Relaxed structures from a DFT study of Mn on Al's site in AlN (P63mc)

They can include metastable forms and reference structures, such as a clean host or a free molecule. Learned potentials proposed many of the starting structures, and made any amorphous part.

A periodic cell (Al31MnN32, charge +4), relaxed in HSE06 with forces of up to 0.17 eV/Å left:
64
Lattice="7.7677 2.6908 -4.9791 -1.5535 8.0724 -4.9791 7.7677 2.6908 4.9791" pbc="T T T"
N 7.762 9.864 -8.053
N 4.66 9.857 -8.048
Al 6.217 8.96 -7.442
N 4.649 6.286 -5.567
N 6.22 8.947 -5.55
N 3.09 8.972 -5.558
N 9.304 8.955 -5.56
N 10.877 11.681 -5.56
N 7.771 6.091 -5.492
Mn 7.765 4.48 -4.963
Al 3.086 7.187 -4.954
Al 4.663 9.857 -4.979
Al 7.763 9.853 -4.968
Al 10.867 9.87 -4.968
Al 4.589 4.552 -4.933
Al 6.121 7.202 -4.933
Al 9.41 7.214 -4.933
Al 12.438 12.459 -4.933
N 7.765 4.487 -3.272
N 1.54 4.478 -3.065
N 4.655 4.487 -3.072
N 10.874 4.49 -3.075
N 3.106 7.176 -3.06
N 6.209 7.179 -3.072
N 9.328 7.18 -3.069
N 12.433 7.17 -3.058
N 4.66 9.881 -3.065
N 7.764 9.88 -3.054
N 10.877 9.864 -3.075
N 13.991 9.864 -3.058
Al 6.113 3.529 -2.464
Al 9.421 3.53 -2.46
Al 3.09 3.582 -2.486
Al 1.566 6.269 -2.478
Al 4.65 6.285 -2.459
Al 10.884 6.279 -2.464
Al 7.768 6.395 -2.462
Al 3.121 8.963 -2.479
Al 6.21 8.986 -2.485
Al 9.329 8.995 -2.477
Al 12.423 8.972 -2.49
Al 10.856 11.639 -2.478
N 3.113 3.596 -0.589
N 6.223 3.586 -0.604
N 9.326 3.584 -0.599
N 4.653 6.282 -0.571
N 7.773 6.271 -0.603
N 10.896 6.284 -0.572
N 6.21 8.959 -0.587
N 9.309 8.983 -0.578
N 1.389 0.992 -0.517
N 14.139 6.366 -0.516
Al 3.185 1.859 0.044
Al 4.672 4.503 0.006
Al 7.774 4.48 -0.037
Al 10.883 4.495 0.01
Al 6.203 7.155 0.006
Al 9.33 7.178 0
Al 7.749 9.767 0.045
N 7.764 4.486 1.861
N 10.861 4.48 1.925
Al 6.224 3.597 2.371
Al 9.304 3.598 2.368
Al 7.765 6.263 2.371

A periodic cell (Al31MnN32, charge -2, net moment 4 μB), relaxed in HSE06:
64
Lattice="7.7677 2.6908 -4.9791 -1.5535 8.0724 -4.9791 7.7677 2.6908 4.9791" pbc="T T T"
N 4.644 9.866 -8.047
N 7.772 9.855 -8.041
Al 6.201 8.976 -7.461
Al 3.088 8.983 -7.434
N 7.698 6.485 -5.681
N 4.63 6.293 -5.561
N 6.179 9.005 -5.568
N 10.889 11.625 -5.553
N 9.344 8.935 -5.545
N 3.088 8.994 -5.538
Al 3.078 7.198 -4.971
Al 6.189 7.202 -4.989
Al 7.779 9.827 -4.988
Al 10.869 9.847 -4.964
Al 4.632 9.88 -4.964
Al 12.425 12.581 -4.978
Mn 7.962 4.598 -4.922
Al 9.297 7.043 -4.948
N 1.562 4.481 -3.095
N 4.662 4.492 -3.088
N 3.103 7.17 -3.067
N 6.213 7.176 -3.075
N 12.415 7.191 -3.079
N 7.762 9.839 -3.105
N 4.667 9.86 -3.074
N 10.862 9.878 -3.06
N 13.944 9.882 -3.103
N 10.903 4.474 -3.026
N 9.328 7.195 -3.031
N 7.759 4.471 -2.849
Al 3.115 3.592 -2.5
Al 6.206 3.587 -2.47
Al 9.327 3.591 -2.461
Al 1.556 6.254 -2.457
Al 4.663 6.274 -2.493
Al 7.779 6.269 -2.471
Al 10.872 6.274 -2.47
Al 3.124 8.963 -2.469
Al 6.217 8.97 -2.486
Al 9.313 8.975 -2.472
Al 12.415 8.977 -2.478
N 1.697 0.744 -0.7
N 3.158 3.618 -0.627
N 6.192 3.586 -0.561
N 9.353 3.559 -0.554
N 13.878 6.223 -0.628
N 4.663 6.282 -0.594
N 7.758 6.301 -0.559
N 10.862 6.271 -0.577
N 9.33 8.941 -0.575
N 6.21 8.964 -0.588
Al 2.986 1.839 0.033
Al 4.661 4.494 0.005
Al 7.772 4.476 -0.045
Al 10.899 4.475 -0.006
Al 6.2 7.184 -0.003
Al 9.324 7.167 0.002
Al 12.443 7.169 -0.011
Al 7.777 9.846 0.002
N 7.764 4.486 1.868
N 10.881 4.495 1.879
Al 6.215 3.593 2.514
Al 9.325 3.57 2.46
Al 7.748 6.294 2.462

A periodic cell (Al31MnN32, charge -4, net moment 2 μB), relaxed in HSE06:
64
Lattice="7.7677 2.6908 -4.9791 -1.5535 8.0724 -4.9791 7.7677 2.6908 4.9791" pbc="T T T"
N 4.639 9.844 -8.034
N 7.777 9.825 -8.029
Al 6.207 8.934 -7.432
Al 3.079 8.986 -7.418
N 7.755 6.518 -5.915
N 4.588 6.325 -5.604
N 6.188 8.946 -5.54
N 9.336 8.918 -5.532
N 3.062 9 -5.524
N 10.895 11.616 -5.548
Al -0.011 7.199 -4.964
Al 3.075 7.204 -4.965
Al 4.644 9.84 -4.963
Al 7.77 9.799 -4.974
Al 10.853 9.835 -4.961
Al 12.434 12.574 -4.968
Al 4.831 4.55 -4.945
Al 6.278 6.973 -4.901
Al 9.237 6.964 -4.891
Mn 7.761 4.906 -4.736
N 1.589 4.489 -3.18
N 13.927 9.884 -3.184
N 3.085 7.164 -3.057
N 12.44 7.197 -3.089
N 4.654 9.871 -3.082
N 7.76 9.859 -3.086
N 10.859 9.904 -3.07
N 4.646 4.479 -3.041
N 10.908 4.478 -3.013
N 6.143 7.255 -2.961
N 9.407 7.255 -2.952
N 7.778 4.363 -2.745
Al 7.779 6.241 -2.651
Al 3.089 3.594 -2.498
Al 6.194 3.563 -2.455
Al 4.654 6.275 -2.476
Al 3.131 8.961 -2.465
Al 6.203 9.011 -2.462
Al 9.321 9.01 -2.45
Al 12.417 8.991 -2.497
Al 9.356 3.55 -2.447
Al 1.547 6.216 -2.448
Al 10.912 6.293 -2.438
N 1.626 0.801 -0.659
N 13.907 6.176 -0.664
N 3.138 3.613 -0.622
N 6.175 3.554 -0.554
N 4.643 6.266 -0.585
N 7.778 6.295 -0.608
N 10.933 6.28 -0.557
N 6.214 8.986 -0.572
N 9.31 8.985 -0.565
N 9.391 3.535 -0.548
Al 7.782 4.463 -0.138
Al 6.211 7.181 -0.081
Al 9.356 7.176 -0.079
Al 4.648 4.476 0.003
Al 10.913 4.487 0.007
Al 2.934 1.857 0.05
N 7.77 4.464 1.787
N 10.873 4.492 1.895
Al 7.759 6.287 2.294
Al 6.236 3.601 2.497
Al 9.298 3.594 2.498

A periodic cell (Al31MnN32, charge -3, net moment 3 μB), relaxed in HSE06 with forces of up to 0.13 eV/Å left:
64
Lattice="7.7677 2.6908 -4.9791 -1.5535 8.0724 -4.9791 7.7677 2.6908 4.9791" pbc="T T T"
N 7.793 9.78 -7.977
N 4.645 9.866 -8.028
Al 3.077 8.987 -7.428
Al 6.204 8.961 -7.447
N 4.63 6.294 -5.552
N 7.717 6.416 -5.641
N 6.172 8.985 -5.563
N 9.363 8.918 -5.534
N 3.087 8.992 -5.531
N 10.912 11.626 -5.548
Al 3.069 7.201 -4.963
Al 6.209 7.181 -4.983
Al 7.782 9.828 -5.041
Al 10.873 9.849 -4.954
Al 4.63 9.868 -4.955
Al 12.451 12.596 -4.961
Al 9.296 7.033 -4.935
Al -0.042 7.276 -4.93
Mn 8.054 4.404 -4.831
N 7.762 9.828 -3.161
N 1.564 4.463 -3.082
N 4.645 4.493 -3.087
N 3.111 7.164 -3.058
N 6.2 7.197 -3.072
N 12.413 7.196 -3.072
N 4.675 9.865 -3.068
N 13.944 9.868 -3.083
N 10.938 4.483 -3
N 9.32 7.206 -3.022
N 10.861 9.88 -3.049
N 7.673 4.539 -2.736
Al 9.267 3.597 -2.611
Al 3.11 3.576 -2.505
Al 4.67 6.273 -2.484
Al 10.868 6.278 -2.472
Al 3.138 8.96 -2.46
Al 6.228 8.988 -2.487
Al 9.295 8.996 -2.456
Al 12.411 8.977 -2.467
Al 6.175 3.588 -2.445
Al 1.572 6.23 -2.439
Al 7.757 6.313 -2.448
N 1.776 0.755 -0.878
N 3.153 3.614 -0.629
N 9.348 3.561 -0.601
N 13.882 6.234 -0.627
N 4.671 6.282 -0.581
N 10.856 6.294 -0.586
N 6.215 8.97 -0.589
N 9.302 8.972 -0.554
N 6.17 3.572 -0.543
N 7.76 6.334 -0.543
Al 7.767 4.485 -0.111
Al 10.896 4.479 -0.065
Al 2.945 1.837 0.048
Al 4.651 4.49 0.015
Al 6.207 7.2 0.015
Al 9.318 7.195 0.016
Al 12.442 7.172 -0.007
N 7.753 4.491 1.824
N 10.91 4.508 1.815
Al 9.338 3.58 2.334
Al 6.224 3.598 2.509
Al 7.755 6.272 2.489

A periodic cell (Al31MnN32, charge +4, net moment 2 μB), relaxed in HSE06 with forces of up to 0.10 eV/Å left:
64
Lattice="7.7677 2.6908 -4.9791 -1.5535 8.0724 -4.9791 7.7677 2.6908 4.9791" pbc="T T T"
N 7.765 9.861 -8.05
N 4.664 9.862 -8.046
Al 6.219 8.96 -7.452
N 4.648 6.286 -5.554
N 6.221 8.952 -5.553
N 9.311 8.957 -5.55
N 7.782 6.164 -5.514
N 3.09 8.97 -5.549
N 10.88 11.674 -5.549
Al 4.614 4.529 -4.952
Mn 7.768 4.489 -4.976
Al 3.092 7.184 -4.973
Al 4.666 9.864 -4.982
Al 7.759 9.867 -4.977
Al 10.865 9.871 -4.982
Al 6.152 7.194 -4.95
Al 9.379 7.19 -4.946
Al 12.447 12.498 -4.949
N 7.775 4.482 -3.213
N 1.542 4.479 -3.063
N 4.66 4.491 -3.07
N 10.876 4.489 -3.069
N 6.206 7.175 -3.071
N 9.326 7.175 -3.064
N 12.434 7.173 -3.053
N 4.658 9.878 -3.061
N 7.765 9.873 -3.061
N 10.874 9.866 -3.061
N 13.985 9.862 -3.057
N 3.104 7.176 -3.047
Al 3.094 3.583 -2.492
Al 6.151 3.554 -2.472
Al 9.381 3.55 -2.481
Al 1.546 6.268 -2.487
Al 4.657 6.281 -2.471
Al 10.882 6.278 -2.472
Al 7.762 6.35 -2.476
Al 3.111 8.979 -2.486
Al 6.211 8.98 -2.491
Al 9.314 8.981 -2.489
Al 12.429 8.969 -2.492
Al 10.86 11.659 -2.489
N 1.446 0.963 -0.559
N 3.114 3.591 -0.585
N 6.223 3.588 -0.6
N 9.317 3.589 -0.601
N 4.653 6.28 -0.561
N 7.771 6.268 -0.603
N 10.892 6.28 -0.57
N 6.215 8.96 -0.586
N 9.312 8.984 -0.57
N 14.088 6.328 -0.523
Al 3.146 1.837 0.035
Al 4.673 4.487 0.009
Al 7.772 4.482 -0.012
Al 10.868 4.488 0.001
Al 6.218 7.162 0.006
Al 9.323 7.17 -0.005
Al 7.748 9.808 0.033
N 7.764 4.485 1.885
N 10.865 4.482 1.919
Al 6.225 3.597 2.413
Al 9.304 3.594 2.418
Al 7.762 6.263 2.413

A periodic cell (Al31MnN32, charge +2, net moment 2 μB), relaxed in DD-RSH-CAM:
64
Lattice="7.7677 2.6908 -4.9791 -1.5535 8.0724 -4.9791 7.7677 2.6908 4.9791" pbc="T T T"
N 4.657 9.857 -8.043
N 7.765 9.861 -8.047
Al 6.215 8.96 -7.452
N 4.653 6.281 -5.559
N 7.768 6.268 -5.56
N 3.093 8.971 -5.558
N 6.216 8.96 -5.558
N 9.313 8.959 -5.558
N 10.88 11.67 -5.559
Mn 7.769 4.483 -4.992
Al 3.097 7.182 -4.964
Al 4.66 9.862 -4.98
Al 7.765 9.859 -4.974
Al 10.872 9.867 -4.968
Al 4.612 4.522 -4.943
Al 6.155 7.199 -4.943
Al 9.378 7.198 -4.94
Al 12.437 12.496 -4.941
N 1.55 4.483 -3.075
N 4.651 4.488 -3.067
N 7.766 4.485 -3.11
N 10.879 4.489 -3.067
N 3.102 7.176 -3.068
N 6.208 7.181 -3.067
N 9.327 7.183 -3.064
N 12.431 7.175 -3.07
N 4.659 9.87 -3.075
N 7.766 9.87 -3.069
N 10.872 9.868 -3.074
N 13.983 9.863 -3.07
Al 3.097 3.584 -2.481
Al 6.161 3.557 -2.479
Al 9.375 3.557 -2.473
Al 1.558 6.272 -2.478
Al 4.651 6.284 -2.47
Al 7.768 6.338 -2.477
Al 10.882 6.281 -2.472
Al 3.115 8.966 -2.479
Al 6.211 8.979 -2.482
Al 9.326 8.983 -2.477
Al 12.422 8.972 -2.487
Al 10.864 11.649 -2.478
N 1.544 0.901 -0.579
N 3.115 3.596 -0.58
N 6.219 3.587 -0.596
N 9.318 3.589 -0.589
N 4.655 6.281 -0.58
N 7.77 6.271 -0.595
N 10.883 6.28 -0.578
N 13.991 6.282 -0.582
N 6.21 8.957 -0.581
N 9.313 8.98 -0.577
Al 3.153 1.837 0.036
Al 4.668 4.499 0.003
Al 7.767 4.483 -0.009
Al 10.88 4.488 0.005
Al 6.205 7.161 0.003
Al 9.323 7.177 -0.001
Al 7.753 9.803 0.035
N 7.766 4.487 1.898
N 10.868 4.484 1.91
Al 6.213 3.587 2.422
Al 9.318 3.588 2.426
Al 7.767 6.28 2.424

A periodic cell (Al31MnN32, charge +1, net moment 3 μB), relaxed in DD-RSH-CAM with forces of up to 0.16 eV/Å left:
64
Lattice="7.7677 2.6908 -4.9791 -1.5535 8.0724 -4.9791 7.7677 2.6908 4.9791" pbc="T T T"
N 7.771 9.859 -8.051
N 4.662 9.868 -8.049
Al 3.108 8.966 -7.46
Al 6.217 8.97 -7.459
N 4.648 6.285 -5.56
N 7.731 6.311 -5.555
N 3.129 8.969 -5.562
N 6.214 8.972 -5.562
N 9.318 8.964 -5.564
N 10.876 11.664 -5.563
Al 4.611 4.514 -4.953
Mn 7.783 4.473 -5.021
Al 0.022 7.145 -4.967
Al 3.099 7.18 -4.969
Al 6.163 7.201 -4.952
Al 9.352 7.189 -4.951
Al 4.666 9.871 -4.976
Al 7.766 9.862 -4.975
Al 10.873 9.867 -4.965
Al 12.431 12.524 -4.952
N 1.543 4.476 -3.069
N 4.645 4.491 -3.064
N 7.755 4.491 -3.09
N 10.882 4.485 -3.071
N 3.099 7.179 -3.069
N 6.2 7.184 -3.064
N 9.319 7.171 -3.069
N 12.424 7.179 -3.074
N 4.661 9.879 -3.069
N 7.769 9.862 -3.076
N 10.871 9.868 -3.069
N 13.976 9.868 -3.074
Al 3.096 3.582 -2.48
Al 6.17 3.573 -2.478
Al 9.357 3.566 -2.492
Al 1.555 6.27 -2.483
Al 4.647 6.285 -2.473
Al 7.758 6.322 -2.477
Al 10.876 6.275 -2.479
Al 3.114 8.971 -2.483
Al 6.213 8.981 -2.481
Al 9.324 8.97 -2.481
Al 12.421 8.973 -2.483
N 1.645 0.846 -0.591
N 3.104 3.58 -0.58
N 6.215 3.596 -0.586
N 9.321 3.587 -0.597
N 4.654 6.282 -0.579
N 7.76 6.272 -0.586
N 10.871 6.276 -0.582
N 13.931 6.294 -0.575
N 6.218 8.975 -0.581
N 9.332 8.95 -0.583
Al 3.145 1.789 0.013
Al 4.653 4.493 0.003
Al 7.772 4.48 0.004
Al 10.877 4.487 0.004
Al 6.203 7.177 0.003
Al 9.319 7.168 0.003
N 7.773 4.481 1.921
N 10.878 4.485 1.903
Al 6.204 3.596 2.459
Al 9.345 3.574 2.484
Al 7.755 6.282 2.458

A periodic cell (Al31MnN32, net moment 4 μB), relaxed in DD-RSH-CAM:
64
Lattice="7.7677 2.6908 -4.9791 -1.5535 8.0724 -4.9791 7.7677 2.6908 4.9791" pbc="T T T"
N 4.657 9.864 -8.053
N 7.77 9.861 -8.049
Al 3.107 8.967 -7.459
Al 6.212 8.971 -7.461
N 4.662 6.277 -5.561
N 7.762 6.394 -5.57
N 3.131 8.969 -5.562
N 6.208 8.991 -5.565
N 9.332 8.984 -5.563
N 10.867 11.642 -5.563
Mn 7.768 4.484 -4.983
Al 3.107 7.175 -4.976
Al 6.201 7.203 -4.972
Al 9.327 7.197 -4.974
Al 4.665 9.875 -4.974
Al 7.77 9.864 -4.978
Al 10.876 9.865 -4.969
Al 12.411 12.54 -4.974
N 1.552 4.484 -3.076
N 4.652 4.487 -3.07
N 7.769 4.484 -3.064
N 10.88 4.485 -3.071
N 3.103 7.177 -3.077
N 6.207 7.181 -3.07
N 9.321 7.179 -3.074
N 12.42 7.18 -3.078
N 4.659 9.868 -3.076
N 7.768 9.863 -3.078
N 10.872 9.867 -3.069
N 13.973 9.87 -3.078
Al -0.005 3.611 -2.477
Al 3.101 3.585 -2.483
Al 6.192 3.577 -2.485
Al 9.342 3.575 -2.48
Al 1.557 6.275 -2.48
Al 4.655 6.281 -2.484
Al 7.765 6.302 -2.485
Al 10.872 6.278 -2.481
Al 3.111 8.966 -2.481
Al 6.212 8.975 -2.483
Al 9.323 8.969 -2.479
Al 12.426 8.97 -2.481
N 1.653 0.839 -0.586
N 3.106 3.586 -0.582
N 6.214 3.597 -0.585
N 9.317 3.59 -0.581
N 13.879 6.224 -0.592
N 4.659 6.279 -0.585
N 7.759 6.273 -0.585
N 10.852 6.272 -0.586
N 9.332 8.948 -0.583
N 6.214 8.97 -0.582
Al 3.135 1.789 0.008
Al 4.656 4.489 0.003
Al 7.766 4.485 0.021
Al 10.878 4.483 0.001
Al 6.207 7.176 0.003
Al 9.316 7.166 0.005
Al 12.397 7.172 0.007
Al 7.785 9.843 0.008
N 7.766 4.485 1.942
N 10.877 4.485 1.901
Al 6.191 3.58 2.502
Al 9.34 3.576 2.501

A periodic cell (Al31MnN32, charge -1, net moment 5 μB), relaxed in DD-RSH-CAM:
64
Lattice="7.7677 2.6908 -4.9791 -1.5535 8.0724 -4.9791 7.7677 2.6908 4.9791" pbc="T T T"
N 4.657 9.872 -8.054
N 7.773 9.865 -8.05
Al 3.11 8.973 -7.458
Al 6.212 8.978 -7.464
N 4.661 6.277 -5.56
N 7.762 6.453 -5.625
N 3.139 8.966 -5.563
N 6.206 9.001 -5.569
N 9.342 8.987 -5.564
N 10.87 11.632 -5.564
Mn 7.767 4.484 -4.972
Al 0.023 7.168 -4.981
Al 3.108 7.174 -4.979
Al 6.216 7.202 -4.983
Al 9.311 7.192 -4.982
Al 4.664 9.872 -4.968
Al 7.775 9.857 -4.975
Al 10.878 9.864 -4.968
Al 12.409 12.557 -4.982
N 1.563 4.49 -3.081
N 4.657 4.484 -3.072
N 10.877 4.48 -3.071
N 3.106 7.175 -3.079
N 6.211 7.178 -3.073
N 9.314 7.175 -3.074
N 12.406 7.188 -3.084
N 7.767 9.849 -3.086
N 4.66 9.855 -3.081
N 10.869 9.869 -3.068
N 13.959 9.878 -3.085
N 7.767 4.484 -2.877
Al -0.006 3.609 -2.489
Al 3.105 3.587 -2.484
Al 6.213 3.59 -2.455
Al 9.321 3.586 -2.453
Al 1.557 6.276 -2.481
Al 4.662 6.277 -2.492
Al 7.764 6.278 -2.456
Al 10.866 6.275 -2.484
Al 3.11 8.967 -2.481
Al 6.214 8.971 -2.484
Al 9.318 8.964 -2.479
Al 12.424 8.971 -2.479
N 1.707 0.808 -0.646
N 3.101 3.584 -0.583
N 6.189 3.587 -0.552
N 9.339 3.577 -0.551
N 13.826 6.195 -0.645
N 4.659 6.278 -0.591
N 7.756 6.299 -0.553
N 10.842 6.269 -0.589
N 9.339 8.942 -0.584
N 6.214 8.975 -0.584
Al 3.125 1.776 -0.002
Al 4.644 4.488 0.008
Al 7.765 4.485 -0.012
Al 10.886 4.481 0.004
Al 6.203 7.186 0.007
Al 9.316 7.168 0.012
Al 12.405 7.159 -0.003
N 7.764 4.486 1.907
N 10.889 4.493 1.894
Al 6.192 3.582 2.491
Al 9.338 3.578 2.488

A periodic cell (Al31MnN32, charge -2, net moment 4 μB), relaxed in DD-RSH-CAM with forces of up to 0.14 eV/Å left:
64
Lattice="7.7677 2.6908 -4.9791 -1.5535 8.0724 -4.9791 7.7677 2.6908 4.9791" pbc="T T T"
N 4.645 9.87 -8.048
N 7.771 9.86 -8.044
Al 6.201 8.979 -7.461
Al 3.089 8.985 -7.434
N 7.697 6.499 -5.685
N 4.635 6.293 -5.563
N 6.178 9.014 -5.569
N 10.884 11.62 -5.552
N 9.342 8.935 -5.547
N 3.088 8.995 -5.538
Al 3.084 7.199 -4.971
Al 6.189 7.213 -4.994
Al 7.78 9.828 -4.987
Al 10.868 9.844 -4.964
Al 4.63 9.881 -4.961
Al 12.418 12.569 -4.979
Mn 7.919 4.575 -4.937
Al 9.309 7.038 -4.946
N 1.564 4.484 -3.097
N 4.67 4.495 -3.098
N 3.106 7.166 -3.069
N 6.218 7.173 -3.079
N 12.41 7.191 -3.08
N 7.763 9.837 -3.107
N 4.668 9.854 -3.072
N 10.862 9.881 -3.061
N 13.942 9.886 -3.104
N 10.907 4.465 -3.019
N 9.323 7.203 -3.025
N 7.754 4.468 -2.834
Al 3.122 3.597 -2.508
Al 6.203 3.586 -2.457
Al 9.328 3.593 -2.451
Al 1.556 6.256 -2.459
Al 4.666 6.273 -2.494
Al 7.783 6.269 -2.46
Al 10.865 6.269 -2.479
Al 3.126 8.957 -2.467
Al 6.22 8.967 -2.487
Al 9.314 8.979 -2.469
Al 12.414 8.978 -2.481
N 1.707 0.737 -0.703
N 3.173 3.628 -0.643
N 6.196 3.587 -0.551
N 13.859 6.209 -0.634
N 4.666 6.286 -0.595
N 7.758 6.299 -0.551
N 10.857 6.266 -0.585
N 9.339 8.939 -0.573
N 6.212 8.967 -0.588
N 9.349 3.56 -0.547
Al 2.986 1.853 0.035
Al 4.665 4.498 0.003
Al 7.771 4.478 -0.03
Al 10.897 4.473 -0.006
Al 6.201 7.188 -0.002
Al 9.326 7.167 0.001
Al 12.431 7.167 -0.018
Al 7.787 9.841 -0.003
N 7.765 4.488 1.886
N 10.884 4.497 1.877
Al 6.207 3.587 2.508
Al 9.333 3.566 2.46
Al 7.747 6.306 2.461

A periodic cell (Al31MnN32, charge +4), relaxed in DD-RSH-CAM with forces of up to 0.26 eV/Å left:
64
Lattice="7.7677 2.6908 -4.9791 -1.5535 8.0724 -4.9791 7.7677 2.6908 4.9791" pbc="T T T"
N 7.763 9.86 -8.052
N 4.659 9.853 -8.047
Al 6.218 8.958 -7.44
N 4.644 6.289 -5.563
N 3.087 8.973 -5.557
N 9.305 8.952 -5.559
N 10.88 11.681 -5.559
N 7.77 6.07 -5.488
N 6.219 8.942 -5.55
Mn 7.764 4.479 -4.955
Al 3.08 7.19 -4.951
Al 7.763 9.849 -4.97
Al 4.663 9.858 -4.981
Al 10.868 9.87 -4.965
Al 4.585 4.559 -4.927
Al 6.114 7.201 -4.926
Al 9.416 7.214 -4.928
Al 12.441 12.453 -4.927
N 7.766 4.487 -3.287
N 1.538 4.476 -3.067
N 4.65 4.487 -3.069
N 10.877 4.49 -3.073
N 3.106 7.176 -3.057
N 6.207 7.184 -3.069
N 9.331 7.184 -3.067
N 12.434 7.17 -3.059
N 4.661 9.884 -3.067
N 7.764 9.882 -3.055
N 10.879 9.863 -3.073
N 13.991 9.863 -3.059
Al 6.105 3.523 -2.466
Al 9.43 3.524 -2.461
Al 3.085 3.58 -2.484
Al 1.566 6.265 -2.476
Al 4.65 6.285 -2.456
Al 10.885 6.28 -2.462
Al 7.769 6.406 -2.465
Al 3.124 8.965 -2.477
Al 6.209 8.991 -2.483
Al 9.329 8.999 -2.476
Al 12.425 8.971 -2.486
Al 10.853 11.637 -2.477
N 3.115 3.597 -0.587
N 6.223 3.586 -0.609
N 9.33 3.582 -0.602
N 4.653 6.282 -0.57
N 7.773 6.272 -0.607
N 10.899 6.287 -0.572
N 6.21 8.957 -0.585
N 9.306 8.985 -0.577
N 1.371 1.002 -0.513
N 14.155 6.377 -0.513
Al 3.189 1.865 0.049
Al 4.674 4.504 0.005
Al 7.777 4.479 -0.05
Al 10.886 4.497 0.008
Al 6.202 7.153 0.005
Al 9.33 7.178 -0.002
Al 7.746 9.76 0.05
N 7.764 4.486 1.845
N 10.86 4.48 1.924
Al 6.228 3.601 2.36
Al 9.3 3.6 2.357
Al 7.764 6.258 2.36

A periodic cell (Al31MnN32, charge +4), relaxed in DD-RSH-CAM:
64
Lattice="7.7677 2.6908 -4.9791 -1.5535 8.0724 -4.9791 7.7677 2.6908 4.9791" pbc="T T T"
N 4.661 9.858 -8.03
N 7.763 9.862 -8.04
Al 6.217 8.958 -7.469
N 4.652 6.282 -5.555
N 7.77 6.269 -5.551
N 3.09 8.97 -5.544
N 6.213 8.962 -5.537
N 9.314 8.96 -5.548
N 10.879 11.671 -5.548
Mn 7.765 4.486 -4.995
Al 3.104 7.177 -4.974
Al 9.367 7.192 -4.951
Al 4.653 9.871 -5.005
Al 7.765 9.873 -4.987
Al 10.884 9.861 -4.983
Al 12.436 12.509 -4.951
Al 4.623 4.523 -4.949
Al 6.162 7.186 -4.949
N 1.557 4.486 -3.054
N 4.661 4.487 -3.062
N 7.764 4.486 -3.119
N 10.876 4.49 -3.062
N 3.103 7.177 -3.054
N 6.212 7.173 -3.062
N 9.328 7.178 -3.051
N 12.431 7.173 -3.059
N 4.662 9.862 -3.054
N 7.767 9.866 -3.06
N 10.87 9.868 -3.062
N 13.985 9.865 -3.058
Al 3.116 3.586 -2.496
Al 6.174 3.567 -2.48
Al 9.36 3.566 -2.481
Al 1.554 6.283 -2.5
Al 4.655 6.281 -2.476
Al 7.767 6.322 -2.48
Al 10.886 6.28 -2.489
Al 3.101 8.966 -2.5
Al 6.22 8.961 -2.497
Al 9.323 8.978 -2.5
Al 12.424 8.971 -2.491
Al 10.865 11.654 -2.499
N 1.537 0.906 -0.574
N 3.107 3.593 -0.572
N 6.221 3.589 -0.585
N 9.317 3.589 -0.595
N 4.66 6.277 -0.572
N 7.769 6.271 -0.585
N 10.879 6.282 -0.56
N 13.991 6.28 -0.572
N 6.209 8.964 -0.57
N 9.31 8.982 -0.564
Al 3.135 1.83 0.026
Al 4.668 4.494 -0.003
Al 7.772 4.481 0.002
Al 10.867 4.484 -0.007
Al 6.209 7.161 -0.004
Al 9.314 7.176 -0.025
Al 7.749 9.824 0.026
N 7.766 4.485 1.904
N 10.874 4.484 1.918
Al 6.22 3.596 2.43
Al 9.312 3.593 2.434
Al 7.764 6.269 2.43

A periodic cell (Al31MnN32, charge -4, net moment 2 μB), relaxed in DD-RSH-CAM with forces of up to 0.10 eV/Å left:
64
Lattice="7.7677 2.6908 -4.9791 -1.5535 8.0724 -4.9791 7.7677 2.6908 4.9791" pbc="T T T"
N 7.772 9.835 -8.033
N 4.643 9.856 -8.032
Al 6.207 8.937 -7.435
Al 3.08 8.989 -7.42
N 7.756 6.53 -5.928
N 4.591 6.335 -5.61
N 9.336 8.929 -5.539
N 3.061 9.005 -5.529
N 6.185 8.955 -5.546
N 10.896 11.613 -5.548
Al -0.004 7.189 -4.97
Al 3.08 7.207 -4.968
Al 4.641 9.839 -4.962
Al 7.769 9.794 -4.97
Al 10.851 9.837 -4.959
Al 12.428 12.566 -4.967
Al 4.833 4.558 -4.942
Al 6.294 7 -4.906
Al 9.221 6.993 -4.894
Mn 7.765 4.793 -4.805
N 1.589 4.493 -3.182
N 13.925 9.887 -3.186
N 3.082 7.163 -3.061
N 12.444 7.196 -3.091
N 7.761 9.845 -3.086
N 4.657 9.864 -3.083
N 10.858 9.904 -3.07
N 4.643 4.476 -3.037
N 10.913 4.474 -3.001
N 6.131 7.24 -2.951
N 9.419 7.243 -2.942
N 7.776 4.401 -2.71
Al 7.78 6.274 -2.611
Al 3.088 3.595 -2.497
Al 1.544 6.221 -2.453
Al 4.643 6.27 -2.473
Al 3.132 8.956 -2.464
Al 6.201 8.999 -2.465
Al 12.416 8.99 -2.498
Al 6.194 3.575 -2.441
Al 9.352 3.562 -2.435
Al 10.921 6.29 -2.433
Al 9.326 9 -2.449
N 1.639 0.783 -0.68
N 13.898 6.16 -0.679
N 3.131 3.623 -0.626
N 4.639 6.265 -0.58
N 7.779 6.302 -0.591
N 10.936 6.278 -0.553
N 6.212 8.987 -0.573
N 9.316 8.982 -0.564
N 9.392 3.536 -0.54
N 6.17 3.555 -0.545
Al 7.78 4.46 -0.134
Al 6.203 7.184 -0.076
Al 9.366 7.179 -0.072
Al 4.64 4.476 0.003
Al 10.916 4.486 0.009
Al 2.927 1.866 0.055
N 7.772 4.464 1.79
N 10.875 4.493 1.894
Al 7.759 6.293 2.289
Al 6.233 3.593 2.481
Al 9.307 3.582 2.478
